crystal	space group	method	remark	result	expt.
SrNi6Si4	No. 187	DFT (r2SCAN)	-	CIELAB lightness L* 77; color coordinate a* -3; b* coordinate in CIELAB colour space 8; CIELAB chroma C* 9	-
tin monophosphide	No. 123	DFT (r2SCAN)	-	CIELAB lightness L* 84; color coordinate a* 1; b* coordinate in CIELAB colour space -5; CIELAB chroma C* 5	-
C12H16Cu3N16O2	No. 12	hybrid DFT (HSE06)	-	maximum absolute site-projected moment within Cu spheres 0.73 Bohr magnetons	-
BaCu	R-3m	r2SCAN+rVV10	-	heat of formation -0.02 eV/atom	-
SrIr2Zn2B	No. 123	DFT (r2SCAN)	metallic, and in good metals electrons carry most of the heat	B/G 1.57; longitudinal speed of sound 4.84 km/s; transverse sound velocity 2.84 km/s; Debye sound velocity vD 3.15 km/s; Debye temp. 368 K; minimum lattice thermal conductivity 0.90 W/mK	-
Ba8Ge2Si	No. 12	DFT (r2SCAN)	-	B/G 1.74; longitudinal speed of sound 2.57 km/s; transverse sound velocity 1.47 km/s; Debye sound velocity vD 1.63 km/s; Debye temp. 139 K; minimum lattice thermal conductivity 0.25 W/mK	-
Ta4VW5	P4/mmm	DFT (r2SCAN)	-	average volume per atom 16.4 Å3/atom	-
Cr2Pt5Al	Pbam	DFT (r2SCAN)	-	plasma energy 2.82 eV; root-mean-square Fermi velocity 2.65 ×10⁵ m/s; bulk resistivity × electron mean free path 20.2 ×10⁻¹⁶ Ω m²; lowest Drude plasma frequency 2.62 eV; highest plasma frequency ωp in any direction 2.99 eV; product of bulk resistivity and mean free path (ρ0λ) along the optimal axis 18.5 ×10⁻¹⁶ Ω m²	-
Y2Sc2BiP	No. 107	DFT (r2SCAN)	-	compression modulus 75 GPa	-
ScAgBi2	P4/nmm	r2SCAN+rVV10	-	theoretical SOC-corrected band gap 0.00 eV	-
CsLiMoO4	F-43m	DFT (r2SCAN)	-	r2SCAN band gap without spin-orbit coupling 4.91 eV	optical gap 4.2 eV (single crystal, optical absorption edge)
Zr3NiPd2Zn3	No. 189	DFT (r2SCAN)	-	width of the hyperbolic region 0.00 eV; mean imaginary part of the interband dielectric function from 800 to 2500 nm 40	-
Li2Pb2O3	No. 14	hybrid DFT (HSE06)	-	theoretical direct band gap 3.20 eV; theoretical SOC-corrected band gap 2.85 eV; theoretical direct band gap with SOC 3.11 eV	-
LaYbS3	No. 62	DFT (r2SCAN)	-	unsigned on-site spin magnetic moment (Yb, w/ SOC) 0.69 Bohr magnetons	-
Sc5MgAl6	No. 71	DFT (r2SCAN)	-	unscreened Drude plasma energy 2.90 eV; smallest principal value of unscreened ħω_p 2.43 eV; lowest plasmon frequency 14.46 eV; negative of the ratio of the real to the imaginary part of the permittivity at 633 nm 0.02; fraction of incident sunlight absorbed by an opaque specimen 42 %; luminous transmittance of a 10 nm thick film 18 %	-
ScPd2AuZn2	No. 164	DFT (r2SCAN)	-	N(EF) 0.46 per eV per atom	-
Ca2Cu4AsP3	No. 115	DFT (r2SCAN)	-	unscreened Drude plasma energy 4.67 eV; smallest principal value of unscreened ħω_p 2.18 eV; lowest plasmon frequency 16.13 eV; fraction of incident sunlight absorbed by an opaque specimen 49 %; luminous transmittance of a 10 nm thick film 49 %; width of the hyperbolic region 0.81 eV	-
Cs2SrVCl6	No. 225	hybrid DFT (HSE06)	-	maximum absolute site-projected moment within V spheres 2.50 Bohr magnetons	-
FrPd2Cl8	No. 10	r2SCAN+rVV10	-	C_abs/V of a small sphere in water (400–700 nm) 33 μm²/μm³; C_abs/V of a small sphere in water (700–1350 nm) 9.3 μm²/μm³	-
PrBi	P4/mmm	r2SCAN+rVV10	-	450 nm reflectance 52 %; 550 nm reflectance 50 %; 633 nm reflectance 49 %; 650 nm reflectance 49 %	-
C10H20O3S2	P-1	r2SCAN + spin-orbit coupling	-	energy separation of the spin-split valence bands 0.00 meV; k-linear spin-splitting coefficient of the valence band 0.00 eV Å; energy separation of the spin-split conduction bands 0.00 meV; spin-splitting coefficient αCB 0.00 eV Å	-
SrLa2Si2	No. 127	DFT (r2SCAN)	-	electric field gradient Vzz at Sr 2.31 ×10²¹ V/m²; asymmetry parameter of the electric field gradient at Sr 0.00; magnitude of the Sr quadrupole coupling constant 17.1 MHz; highest Sr NQR frequency 2.85 MHz; electric field gradient Vzz at La 10.6 ×10²¹ V/m²; asymmetry parameter of the electric field gradient at La 0.39	-
KCe2Ag3S6	No. 12	r2SCAN + spin-orbit coupling	-	energy separation of the spin-split valence bands 0.00 meV; k-linear spin-splitting coefficient of the valence band 0.00 eV Å; energy separation of the spin-split conduction bands 0.00 meV; spin-splitting coefficient αCB 0.00 eV Å	-
C22H15Cl2O6P	No. 1	r2SCAN+rVV10	-	conduction-band density-of-states effective mass 11 m_e; Nc at room temperature 9.4e+20 cm^-3; energy difference between the first and second conduction bands 0.11 eV; effective mass of holes 7.8 m_e; valence-band density-of-states effective mass 9.3 m_e; valence band effective density of states Nv at room temperature 7.1e+20 cm^-3	-